Calculated properties

χ-Co3W | DFT (PBE) | lattice constant a: 5.106 Å | lattice constant c: 4.093 Å | density: 12.96 g/cm³ | mean distance to the nearest neighbour: 2.497 Å | shortest distance between two atoms: 2.481 Å; vs lab value: a = 5.13 Å (hP8)
Si2CGe (space group P3m1), (11-20) surface, 3.5 Å film | DFT-LDA (remark: doubtful: it includes the strain energy of another functional's geometry) | surface energy: 0.54 J/m2
ZnTe (space group F-43m), (110) surface, 4.4 Å film | DFT (PBE) | surface energy: 0.19 J/m2; vs lab value: surface energy = 0.56 J/m² ((110) face, fracture energy, fracture experiments)
In2Sb2TeSe5, isolated sheet | DFT-LDA (remark: doubtful: it includes the strain energy of another functional's geometry) | energy of mixing from InSbTe3 and InSbSe3 as such sheets: 25.95 meV/atom
AlGaNP (space group P3m1), oxygen substituting for nitrogen (next to 4 Ga), 12.5% O doping, +0.8% biaxial strain in the (0001) plane | DFT (PBE) | calculated gap between filled and empty levels: 0.000 eV
B2NP (space group R3m) | DFT (PBE) | calculated gap between filled and empty levels: 0.187 eV
BiAgCs2Br6 (space group Fm-3m) | PBE+D3(BJ) | formation energy: -1.45 eV/atom
NiBaS2 (space group P4/nmm) | DFT (PBEsol) | lattice constant a: 4.339 Å | lattice constant c: 8.761 Å | density: 5.239 g/cm³ | mean distance to the nearest neighbour: 2.479 Å | shortest distance between two atoms: 2.261 Å; vs lab value: a = 4.44, c = 8.897 Å (tetragonal layered, edge-sharing NiS5 pyramids, single crystal, single-crystal x-ray diffraction), density = 4.94 g/cm³ (tetragonal, single crystal, directly measured density)
Mo3WC4 (space group Pmm2), neutral molybdenum vacancy (site 2 of 2), 32-atom cell, chemical potentials of the pure elements | PW91 (remark: doubtful: it includes the strain energy of another functional's geometry) | formation energy: 5.91 eV
Mo2SSe3 (space group Cm), isolated sheet, N = 3 layers | PBE+D3(BJ) (remark: doubtful) | ionization energy: 4.59 eV
Cr2BaAs2 (space group I4/mmm) | DFT-LDA (remark: not the ground state) | net magnetic moment: 0.82 μB/atom
Mn2Sb (space group P4/nmm) | DFT (PBEsol) (remark: not the ground state) | lattice constant a: 3.872 Å | lattice constant c: 6.285 Å | density: 8.162 g/cm³ | mean distance to the nearest neighbour: 2.644 Å | shortest distance between two atoms: 2.639 Å; vs lab value: a = 4.088 Å (tetragonal), density = 7 g/cm³ (tetragonal, 298 K)
SnSi5C4Ge2 (space group P3m1), neutral antisite silicon on the germanium sublattice (3-fold site), 36-site supercell | DFT (PBE) | mean outward shift of the defect site's first shell of neighbours: -0.038 Å | largest shift of a host atom: 0.050 Å
Sn3Ge6Si (space group Cm), neutral Sn vacancy (site 3 of 3), 30-atom cell, from the pure elements | PET-MAD-S 1.6 (machine-learned potential) | formation energy: 2.43 eV
GeSiCSn (space group R3m), (11-20) surface plane, d_slab = 7.5 Å | DFT (PBEsol) (remark: doubtful: it includes the strain energy of another functional's geometry) | surface energy: 1.18 J/m2
Ga5PAs4 (space group R3m) | PET-OMAD-S+D3(BJ) (machine-learned potential) | elastic constant C44: 33.90 GPa | Poisson's ratio (Hill average): 0.273 | Vickers hardness (empirical estimate): 5.894 GPa | longitudinal speed of sound in a polycrystal: 4.883 km/s | transverse speed of sound in a polycrystal: 2.727 km/s | elastic Debye temperature: 325.1 K